{"formula": "TiCa2SiO6", "sg": "P4/mmm", "case": "P4/mmm atomic arrangement with 33% mixed pairs", "xc": "rigid-ion Morse (force field)", "energy relative to the Fm-3m order [meV/atom]": 7.756}
{"formula": "zirconium tungsten nitride (Zr5WN6)", "sg": "C2/m", "xc": "DFT-PBEsol", "volume [Å³ per atom]": 11.5}
{"formula": "CoFe intermetallic", "sg": "P-6m2", "xc": "MEAM (force field)", "volume [Å³ per atom]": 11.4, "observed": "CoFe (Pm-3m): volume 11.66 Å³/atom (diffraction)"}
{"formula": "palladium selenide (PdSe2)", "sg": "Pbca", "xc": "DFT-PBEsol", "calculated band gap [eV]": 0.00, "observed": "band gap 0.4 eV (thermal gap)"}
{"formula": "FeNi intermetallic", "sg": "Pm-3m", "xc": "DFT-PBE", "volume [Å³ per atom]": 11.6, "observed": "FeNi (P4/mmm): volume 11.49 Å³/atom (diffraction)"}
{"formula": "GaBPSb", "sg": "Pmm2", "xc": "DFT (LDA)", "volume [Å³ per atom]": 18.2}
{"formula": "wurtzite InN", "case": "+1.5% uniaxial deformation along [1-100]", "xc": "DFT (LDA)", "energy relative to the unstrained cell [meV/atom]": 1.738, "uniaxial stress, positive in tension [GPa]": 2.389}
{"formula": "cesium potassium hafnium fluoride (CsKHfF6)", "sg": "P3m1", "xc": "WC", "mean electron mass [electron masses]": 0.70}
{"formula": "cobalt selenide (CoSe)", "sg": "P63mc", "case": "P = 3 GPa", "xc": "DFT-PBEsol", "calculated band gap [eV]": 0.00}
{"formula": "rhodium silicide (RhSi)", "sg": "P21/c", "case": "-1.2% uniaxial deformation along [001]", "xc": "DFT-PBE", "energy relative to the unstrained cell [meV/atom]": 1.459, "uniaxial stress, positive in tension [GPa]": -2.736}
{"formula": "ordered Zr0.5Ti0.5N", "sg": "C2/m", "xc": "DFT-PBE", "volume [Å³ per atom]": 10.9}
{"formula": "magnesium nickel silicide (MgNi2Si)", "sg": "P63/mmc", "xc": "vdW-DF-cx", "calculated band gap [eV]": 0.00}